Computed values

## In4P3Sb (I-42m)
PET-OMat-S (machine-learned potential) results
lowest zone-centre optic mode frequency (negative when imaginary): 57.12 cm-1

## Mg2AuAg (Fm-3m), started as I4/mmm
WC results
remark: doubtful: it includes the strain energy of another functional's geometry
relative energy vs. the Fm-3m polymorph: -2.07 meV per atom

## Si2Ge3C (Imm2)
DFT-LDA results
lowest zone-centre optic mode frequency (negative when imaginary): 98.21 cm-1

## MgSc2Zr (P4/mmm)
DFT-LDA results
computed bandgap: 0.0 eV

## SrHfPd2 (P4/mmm)
r²SCAN results
average DOS within approximately ±0.2 eV of the Fermi level: 0.569 states/eV per atom
average Fermi velocity: 4.656 10⁵ m/s

## Sr3SbBr3 (Pm-3m)
GGA-PBEsol results
computed minimum direct band gap: 1.380 eV

## SrIrO6I (P312)
r²SCAN results
remark: without LO-TO splitting
ω_max(Γ): 674 cm-1

## MgAuPdZn (F-43m)
MACE-MPA-0 (machine-learned potential) results
compression modulus: 98 GPa

## TaNbWMo (I4/mmm)
r2SCAN+SOC results
average DOS within approximately ±0.4 eV of the Fermi level: 0.716 states/eV per atom
excess enthalpy over a mechanical mixture of P4/mmm Ta2WMo and P4/mmm Nb2WMo: -0.089 meV per atom

## CsCl-type InPd
TPSS results
volume per atom: 17 A^3/atom

## CaMgAu2 (P4/mmm), +2.4% shear strain between [100] and [001]
HSE results
average DOS within approximately ±0.2 eV of the Fermi level: 0.355 states/eV per atom
average Fermi velocity: 8.778 10⁵ m/s
energy relative to the unstrained structure: 0.945 meV per atom
tangential stress: 0.591 GPa

## FeSi (Pm-3m)
GGA-PBEsol results
volume per atom: 10 A^3/atom

## Ga2SSe2 (I41md)
r²SCAN results
me*: 0.24 mₑ

## Nb4CN (C2/m)
PET-OMat-S (machine-learned potential) results
compression modulus: 211 GPa

## Fr2CsScF6 (I4/m)
r²SCAN results
volume per atom: 23 A^3/atom

## ScIn2N3 (P-3m1), -1% biaxial strain in the (0001) plane
r²SCAN results
lowest zone-centre optic mode frequency (negative when imaginary): 111.8 cm-1
directionally averaged lattice thermal conductivity κL at 300 K: 14.11 W m-1 K-1
κL (⊥ c, 300 K): 14.81 W m-1 K-1
κL along the c axis at 300 K: 12.71 W m-1 K-1
mean phonon thermal conductivity κph at 300 K, excluding phonon-isotope scattering: 14.13 W m-1 K-1

## LiPbSeI (R3m)
rMS-RPBEl results
ΔHf: -0.8 eV/atom

## VPd7 (I4/mmm), +2% uniaxial strain along [110], other dimensions held
TASK results
average DOS within approximately ±0.2 eV of the Fermi level: 0.825 states/eV per atom

## LaAuTe (P4/nmm)
r²SCAN results
unit cell dimension a: 4.505 Å
c: 8.670 Å
crystal density: 8.748 g/cm3
average nearest-neighbor distance: 3.212 Å

## NO2 (P-1)
r2SCAN+D4 results
volume per atom: 13 A^3/atom
expt.: NO2 (P21/c): volume 13.54 Å³/atom (228 K, diffraction)

## B3GaN4 (P3m1)
MGGAC results
remark: doubtful
me*: 1.37 mₑ

## Sc3Ru2Ir (P4/mmm)
GGA-PBEsol results
remark: doubtful
isotropically averaged Drude plasma energy: 6.525 eV
in-plane Drude plasma frequency: 6.572 eV

## Ba4Pt2ZnCuSb4 (Imm2), -3% uniaxial strain along [001]
GGA-PBEsol results
volume per atom: 29 A^3/atom

## LiLa2AuO2Te2 (P-4m2)
r²SCAN results
unit cell dimension a: 4.240 Å
c: 9.690 Å
crystal density: 7.330 g/cm3
average nearest-neighbor distance: 2.608 Å
minimum first-shell coordination distance d_min of Te: 2.801 Å
maximum distance from Te to its first-shell neighbors: 2.801 Å

## CsCu2BiCl6 (R-3), -1% uniaxial strain along [0001]
r²SCAN results
energy relative to the unstrained structure: 0.063 meV per atom
uniaxial stress (+ tensile, − compressive): -0.059 GPa

## Hf4AsC2S (P-6m2)
r²SCAN results
bulk resistivity at room temperature: 26 micro-ohm cm

## CuAl2-type In2Cu (I4/mcm)
AM05 results
average DOS within approximately ±0.2 eV of the Fermi level: 0.367 states/eV per atom

## TiAl5 (Cm)
r2SCAN+D3(BJ)+SOC results
average DOS within approximately ±0.2 eV of the Fermi level: 0.471 states/eV per atom

## YClBr2 (C2/m)
DD-r2SCANH results
computed bandgap: 7.0 eV

## GaO (Immm)
DD-PBE0 results
computed bandgap: 3.4 eV

## LiCu2BiS4 (I-42m), +0.75% biaxial strain in the (001) plane
GGA-PBEsol results
volume per atom: 20 A^3/atom

## orthorhombic LaInO3 (Pnma), -1.5% uniaxial strain along [100]
r²SCAN results
lowest zone-centre optic mode frequency (negative when imaginary): 74.53 cm-1
orientationally averaged electronic relative permittivity εr,∞: 4.472
long-wavelength index of refraction (isotropic average): 2.115